{"compound": "In4AlP4As", "space_group": "I-4m2", "system": "(100) surface, 6.2 Å film", "method": "HSE", "theoretical direct gap Eg,dir [eV]": 1.482}
{"compound": "BaReF6", "space_group": "R-3m", "system": "(11-20) surface, 7.5 Å film", "method": "HISS", "largest atomic spin magnetic moment [μB]": 1.800}
{"compound": "Sr₂NiPt₅Ga₈", "space_group": "No. 139", "system": "short dopant–dopant distance", "method": "GGA-PBEsol", "defect–defect interaction energy (negative if attractive) [eV]": 0.192}
{"compound": "Mg₅LaAg₄", "space_group": "No. 123", "method": "r2SCAN+D3(BJ)-ATM", "N(E) within ~0.4 eV of EF [states/eV per atom]": 0.419}
{"compound": "rock-salt yttrium(III) nitride", "space_group": "No. 225", "system": "Mg_Y center, substituted fraction x = 1/16", "method": "HSE", "remark": "doubtful: it includes the strain energy of another functional's geometry", "substitution energy [eV]": 4.3}
{"compound": "ScNi₄Cd", "space_group": "No. 216", "system": "Co_Ni center, substituted fraction x = 1/16", "method": "GGA-PBEsol", "N(E) within ~0.4 eV of EF [states/eV per atom]": 0.891, "spin polarization ratio near the Fermi energy [%]": -7.07, "total spin magnetic moment of the cell [μB]": 0.842}
{"compound": "Ti₃AgAl₄", "space_group": "No. 10", "system": "neutral V_Ag center, 32 atoms per supercell", "method": "HSE", "N(E) within ~0.4 eV of EF [states/eV per atom]": 0.538}
{"compound": "Sc₆OsTe₂", "space_group": "No. 189", "system": "I_Te center, substituted fraction x = 1/6", "method": "PET-OMat-S (machine-learned potential)", "substitution energy [eV]": 1.4}
{"compound": "HfMoSn₃Se₁₀", "space_group": "No. 8", "system": "freestanding sheet, 2-layer stack", "method": "TM", "workfunction [eV]": 5.5}
{"compound": "Y₂InN", "space_group": "No. 166", "system": "P_N center, substituted fraction x = 1/7", "method": "r²SCAN", "substitution energy [eV]": 0.8}
{"compound": "SrCu₂O₄", "space_group": "No. 88", "system": "S_O center, substituted fraction x = 1/16", "method": "GGA-PBEsol", "substitution energy [eV]": 2.0}
{"compound": "rutile iridium(IV) oxide", "measured": "volume 10.68 Å³/atom (diffraction)", "method": "vdW-DF3-opt2", "mean atomic volume [Å3/atom]": 11}
{"compound": "Li₃Lu₃Se₅S", "space_group": "No. 8", "method": "GGA-PBEsol", "directional harmonic mean hole mass ⟨1/mh*⟩⁻¹ [m0]": 0.628, "Hill-averaged shear modulus GH [GPa]": 31.66, "polycrystalline Young's modulus (Hill) [GPa]": 77.91, "highest zone-center phonon frequency of the computed cell [cm^-1]": 268.4, "enthalpy of mixing ΔH_mix from the R3̄m end members LiLuS₂ and LiLuSe₂ [meV/atom]": 3.196, "Hill-averaged Poisson ratio": 0.230}
{"compound": "Hf₄TaN₄", "space_group": "No. 87", "system": "(001) facet, film 4.5 angstroms in thickness", "method": "HSE", "theoretical bandgap energy [eV]": 0.0}
{"compound": "Ti₆Cr₂C₃N₅", "space_group": "No. 1", "system": "O_N center (site 4 of 5), substituted fraction x = 1/10", "method": "GGA-PBEsol", "unit-cell edge length a [Å]": 2.979, "unit-cell edge length b [Å]": 6.638, "c-axis lattice parameter [Å]": 7.852, "⟨d⟩ from the doped site to its 6 NNs [Å]": 2.176, "ΔV_atom/V_atom [%]": 0.223}
{"compound": "Ca₃AuIn₃Ge₂", "space_group": "No. 189", "system": "(101̄0) facet, film 12.7 angstroms in thickness", "method": "vdW-DF2", "remark": "doubtful: it includes the strain energy of another functional's geometry", "surface energy per unit area [J m⁻²]": 0.5}
{"compound": "Ti5Ga3", "space_group": "I4/mcm", "method": "GGA-PBEsol", "N(E) within ~0.4 eV of EF [states/eV per atom]": 1.054, "spin polarization ratio near the Fermi energy [%]": -6.53, "largest atomic spin magnetic moment [μB]": 0.372}
{"compound": "Hf3Zr2Se10", "system": "Sn substituting for Zr in a sheet, 1 in 4", "method": "GGA-PBEsol", "ionization potential (IP) [eV]": 5.6}
{"compound": "LiBa2Sr2Bi3O12", "space_group": "Fmmm", "method": "TASK", "electron effective mass m* [m0]": 0.41}
{"compound": "beta-ytterbium pyrosilicate", "method": "HSE", "N(E) within ~0.4 eV of EF [states/eV per atom]": 0.327}
{"compound": "Mg₂Zn₃SSe₄", "space_group": "No. 1", "method": "AK13", "directional harmonic mean hole mass ⟨1/mh*⟩⁻¹ [m0]": 0.596}
{"compound": "TiSbSe₄", "space_group": "No. 12", "system": "freestanding sheet, 3-layer stack", "method": "rVV10", "N(E) within ~0.2 eV of EF [states/eV per atom]": 0.501}
{"compound": "BaLaNO", "space_group": "Pmc21", "system": "neutral N vacancy, 32-atom cell, from the pure elements", "method": "vdW-DF-C09", "remark": "doubtful: it includes the strain energy of another functional's geometry", "defect formation enthalpy ΔHf [eV]": 3.4}
{"compound": "cubic barium silicide", "system": "Au_Si center, substituted fraction x = 1/16", "method": "PET-OMat-S (machine-learned potential)", "substitution energy [eV]": -1.2}
{"compound": "CdHg₂Zn₃Te₆", "space_group": "No. 25", "method": "r²SCAN", "mean atomic volume [Å3/atom]": 32}
{"compound": "Mg₂RhSi", "space_group": "No. 194", "system": "(112̄0) facet, film 10.4 angstroms in thickness", "method": "r2SCAN+rVV10", "surface energy per unit area [J m⁻²]": 1.6}
{"compound": "KGeTe3", "space_group": "P-1", "method": "GGA-PBEsol", "Debye temperature from elastic constants [K]": 122.5}
{"compound": "CoRu₃Cu₃", "space_group": "No. 44", "method": "GGA-PBEsol", "mean atomic volume [Å3/atom]": 12}
{"compound": "CuSb", "space_group": "No. 11", "method": "r2SCAN-L", "N(E) within ~0.4 eV of EF [states/eV per atom]": 0.419}
{"compound": "WMo₂CrN₄", "space_group": "No. 187", "system": "neutral V_W center, 32-atom supercell, referenced to the pure elements", "method": "r2SCAN+SOC", "defect formation enthalpy ΔHf [eV]": 1.0}
{"compound": "V2RhPd2", "space_group": "I4/mmm", "system": "(110) surface, 7.6 Å film", "method": "vdW-DF2", "N(E) within ~0.2 eV of EF [states/eV per atom]": 1.223}
{"compound": "Zr₂PbC", "space_group": "No. 194", "system": "neutral V_Pb center, 32-atom supercell, referenced to the pure elements", "method": "r2SCAN+SOC", "remark": "doubtful: it includes the strain energy of another functional's geometry", "defect formation enthalpy ΔHf [eV]": 2.0}